{"compound": "rhombohedral cadmium(II) chloride", "space_group": "R-3m", "system": "atomically thin sheet, number of layers: 1", "method": "r2SCAN+D4", "formation energy [eV per atom]": -1.3}
{"compound": "SiGe5C2", "space_group": "P-42m", "method": "PET-OMat-S (machine-learned potential)", "formation energy [eV per atom]": 0.5}
{"compound": "orthorhombic PbSiO4", "space_group": "Pmn21", "method": "r2SCAN+D3(BJ)", "remark": "doubtful: it includes the strain energy of another functional's geometry", "formation energy [eV per atom]": -1.7}
{"compound": "orthorhombic copper diselenide", "space_group": "Pnnm", "method": "GGA-PBE", "formation energy [eV per atom]": -0.1, "lab value": "formation enthalpy -43.1 kJ/mol (at 298 K, by calorimetry)"}